{"formula": "Cd3STe2", "sg": "No. 44", "case": "-1% biaxial strain in the (001) plane", "xc": "DD-RSH-CAM", "calculated smallest valence-to-conduction band gap at the same k-point [eV]": 1.614}
{"formula": "ordered Ba0.75Ca0.25Se", "sg": "No. 65", "xc": "DFT (r2SCAN)", "calculated smallest valence-to-conduction band gap at the same k-point [eV]": 2.340}
{"formula": "Al2NP", "sg": "No. 8", "case": "-3% uniaxial strain along [100]", "xc": "DFT (LDA)", "remark": "doubtful: the gap is so narrow that the bands may be crossed or inverted", "calculated smallest valence-to-conduction band gap at the same k-point [eV]": 0.188}
{"formula": "Na2ZrBr6", "sg": "No. 225", "xc": "DFT (PBEsol)", "calculated smallest valence-to-conduction band gap at the same k-point [eV]": 2.481}
{"formula": "ScCuOS", "sg": "P4/nmm", "xc": "DD-RSH-CAM", "calculated smallest valence-to-conduction band gap at the same k-point [eV]": 3.028}
{"formula": "SrTa2S5O", "sg": "No. 8", "case": "+2% uniaxial strain along [001]", "xc": "r2SCAN50", "calculated smallest valence-to-conduction band gap at the same k-point [eV]": 4.448}
{"formula": "ScGaN2", "sg": "P2/m", "case": "+2.4% biaxial strain in the (100) plane, other dimensions held", "xc": "hybrid DFT (HSE06)", "calculated smallest valence-to-conduction band gap at the same k-point [eV]": 2.383, "E_strained − E_unstrained [meV/atom]": 19.85, "mean in-plane stress (negative in compression) [GPa]": 12.09}
{"formula": "Ga2AlN3", "sg": "No. 156", "case": "+3% uniaxial strain along [0001]", "xc": "GLLB-SC", "calculated smallest valence-to-conduction band gap at the same k-point [eV]": 3.462, "lab value": "Ga2AlN3 (alloy, P63mc): band gap = 4.09 eV (film, photoluminescence peak)"}
{"formula": "gallium arsenate (GaAsO4)", "sg": "No. 82", "xc": "hybrid DFT (HSE06)", "calculated smallest valence-to-conduction band gap at the same k-point [eV]": 5.912}
{"formula": "ordered CdI1.5Cl1.5", "sg": "No. 5", "case": "+1% biaxial strain in the (001) plane", "xc": "sX-LDA", "calculated smallest valence-to-conduction band gap at the same k-point [eV]": 3.145}
{"formula": "TiZrS3Se", "sg": "Cm", "case": "on the lattice of HfZrS3Se", "xc": "r2SCAN+D3(BJ)", "calculated smallest valence-to-conduction band gap at the same k-point [eV]": 0.717}
{"formula": "ordered PbS0.6Se0.4", "sg": "No. 166", "case": "-3% uniaxial strain along [0001]", "xc": "DFT (r2SCAN)", "calculated smallest valence-to-conduction band gap at the same k-point [eV]": 0.591}
{"formula": "gallium nitride (GaN)", "sg": "No. 160", "case": "-1.6% biaxial strain in the (0001) plane", "xc": "DD-PBE0", "calculated smallest valence-to-conduction band gap at the same k-point [eV]": 3.361, "lab value": "unstrained GaN (P63mc): band gap = 3.5 eV (bulk)"}
{"formula": "Rb2CaCl2I2", "sg": "No. 139", "case": "at 3 GPa", "xc": "LAK", "calculated smallest valence-to-conduction band gap at the same k-point [eV]": 4.737}
{"formula": "ZrSnC2", "sg": "No. 156", "xc": "DD-RSH-CAM", "calculated smallest valence-to-conduction band gap at the same k-point [eV]": 2.287}
{"formula": "RbLaSnBr6", "sg": "No. 149", "case": "+2% biaxial strain in the (11-20) plane, other dimensions held", "xc": "hybrid DFT (HSE06)", "calculated smallest valence-to-conduction band gap at the same k-point [eV]": 4.343}